- C2Cs2Pd (P-3m1): PBEsol effective mass of electrons 0.45 m_e
- Al3As2Sb (P3m1), at the lattice parameters of Ga3SbAs2: PBE effective mass of electrons 0.09 m_e
- B7InN8 (Cmm2), at 4 gigapascals: rev-vdW-DF2 effective mass of electrons 0.86 m_e
- HfTiO4 (P21/c), +4.5% shear strain between [001] and [010]: WC effective mass of electrons 0.97 m_e
- Cs2Tl2Br3Cl3 (Fmm2), -1.6% uniaxial strain along [010]: r2SCAN effective mass of electrons 0.27 m_e
- wurtzite indium monophosphide (P6_3mc): PBEsol effective mass of electrons 0.04 m_e; vs observed: InP (P63mc): electron mass 0.078 m_e (nanostructure, along c, magneto-photoluminescence up to 29 T)
- Pb2BiTaO6 (Pmm2), at 3 GPa: rev-vdW-DF2 effective mass of electrons 0.50 m_e
- GeSi2 (Imma), at 3 gigapascals: GFN1-xTB (tight binding) (remark: doubtful: the gap is so narrow that the bands may be inverted) effective mass of electrons 0.37 m_e
- K2WO4 (potassium orthotungstate) (C2/m): r2SCAN effective mass of electrons 0.59 m_e
- H4Li2Ni (I4/mmm): PBE effective mass of electrons 0.42 m_e
- Ag3Bi2SbSe6 (P-3m1): r2SCAN (remark: doubtful: the gap is so narrow that the bands may be inverted) effective mass of electrons 0.18 m_e
- zircon-type scandium(III) phosphate (I4_1/amd), under biaxial strain of +1% in the (001) plane, other dimensions fixed: rSCAN (remark: doubtful) effective mass of electrons 4.69 m_e
- CaSrSn2O6 (P4/mmm), at 3 GPa: BLYP effective mass of electrons 0.18 m_e
- Al2LaO6Sc (P-3m1), under biaxial strain of +1% in the (10-10) plane, other dimensions fixed: r2SCAN effective mass of electrons 2.23 m_e
- ordered AlP0.75As0.25 (Cm), -1.2% uniaxial strain parallel to [010]: revPBE effective mass of electrons 0.33 m_e
- GaO6SbSr2 (Fm-3m), +1% (110) biaxial strain: rSCAN effective mass of electrons 0.21 m_e
- GeSb3Te7Y (P3m1): LDA effective mass of electrons 0.19 m_e
- ordered InSe0.5S0.5, sheet, biaxially strained in plane by +0.5%: PBE+D4 effective mass of electrons 0.21 m_e
- Pb6SnSe7 (R-3): rSCAN (remark: doubtful) effective mass of electrons 0.12 m_e
- Al3As6B2Ga (Cm), under biaxial strain of -1.5% in the (001) plane, other dimensions fixed: LDA effective mass of electrons 0.24 m_e
- Sn3N4 (tritin tetranitride) (I-43d): rev-vdW-DF2 effective mass of electrons 0.21 m_e
- cubic perovskite cesium tribromogermanate: PBEsol effective mass of electrons 0.08 m_e
- ordered Sc0.5Al0.5N (P3m1): LDA effective mass of electrons 1.06 m_e
- AgLi5O2S (P4/mmm), +1.5% uniaxial strain parallel to [100]: PBE (remark: doubtful) effective mass of electrons 0.75 m_e